Simulation summary

According to DFT (r2SCAN), LiLuRhPt in F-43m has a crystallographic density Dx of 12.30 g/cc, an E_hull (compound itself excluded from the hull) of 50 meV atom⁻¹, an atomisation energy per atom of 5.06 eV per atom and a DOS(EF) of 0.29 per eV per atom.
According to r²SCAN+U, Y2MnFeO6 in P31m has an E_form of -2.9 eV per atom.
According to DFT (PBE), Fe2O(SO4)F2 in Ima2 has a crystallographic density Dx of 2.70 g/cc and an atomisation energy per atom of 4.56 eV per atom.
According to r²SCAN+U, NiRhF7 in Imma has an E_form of -1.8 eV per atom.
At the r²SCAN+rVV10 level, IrSi3As3 in Cm shows a cell volume per atom of 18 Å3/atom.
At the hybrid DFT (HSE06) level, LiCdBr3 in P3m1 shows a calculated Eg^dir of 3.77 eV.
At the r²SCANh level, sulvanite-type Cu3TaSe4 in P-43m shows a net magnetic moment μ of 0.0 μB per atom.
At the DFT (r2SCAN) level, AgCdVO4 in Cmcm shows a crystallographic density Dx of 5.89 g/cc, an E_hull (compound itself excluded from the hull) of -20 meV atom⁻¹ and an atomisation energy per atom of 4.61 eV per atom.
According to r²SCAN+U, KV2O4 in Immm has a cell volume per atom of 12 Å3/atom.
At the DFT (r2SCAN) level, Fe3Ni in P4/mmm shows a crystallographic density Dx of 8.11 g/cc, an E_hull (compound itself excluded from the hull) of 23 meV atom⁻¹, an atomisation energy per atom of 4.70 eV per atom and a DOS(EF) of 0.56 per eV per atom.
According to r²SCAN+rVV10, Cs2CuAuI6 in I4/mmm has a net magnetic moment μ of 0.0 μB per atom.
According to r²SCAN+U, CdMn3O4 in Pm-3m has a crystallographic density Dx of 6.12 g/cc and an E_hull (compound itself excluded from the hull) of 39 meV atom⁻¹.
At the a study of an altermagnet's splitting in HSE06 (with r²SCAN+U+rVV10's k-mesh correction) level, KVBr3 in Imma (remark: from a coarse k-mesh) shows an average altermagnetic spin splitting (HSE06) of 0.009 eV.
According to r²SCAN+rVV10, MnFeNi2Sb2 in P-4m2 has a crystallographic density Dx of 7.80 g/cc, an E_hull (compound itself excluded from the hull) of 56 meV atom⁻¹, an atomisation energy per atom of 4.19 eV per atom and a DOS(EF) of 0.45 per eV per atom.
According to r²SCAN, quasi-harmonic to first order, ZnNi2F6 in P4_2/mnm has a direction-averaged linear expansion coefficient αL(300 K) computed with the r2SCAN functional of 7.5 ppm/K, an average linear thermal expansion coefficient from 300 to 1000 K calculated with r2SCAN of 9.1 ppm/K and an average Grüneisen parameter at 300 K (r2SCAN) of 0.86.
According to DFT (r2SCAN), Gd2MnFeC4 in Pmc21 has an E_form of 0.0 eV per atom.
At the DFT (r2SCAN) level, Co3Pt in I4/mmm shows a net magnetic moment μ of 1.6 μB per atom.
At the r²SCAN+rVV10 level, Ca2NI in R-3m shows a net magnetic moment μ of 0.0 μB per atom.
According to r²SCAN+U, pyrochlore Y2V2O7 has a cell volume per atom of 11 Å3/atom.
In the lab, LiBO2 (P21/c) shows a volume of 9.26 Å³/atom (diffraction). According to hybrid DFT (HSE06), LiBO2 in R-3m has a cell volume per atom of 10 Å3/atom.
According to r²SCAN+rVV10, WSe3 in Ama2 has a cell volume per atom of 28 Å3/atom.
At the DFT (r2SCAN) level, NiMn2N2 in I4/mmm shows a net magnetic moment μ of 0.0 μB per atom.
At the DFT (r2SCAN) level, CsHoF4 in C2/m shows an E_form of -4.0 eV per atom.
According to mBJ, TaO2I in Cmcm has a calculated minimum direct gap minus fundamental gap with the modified Becke–Johnson potential of 0.26 eV.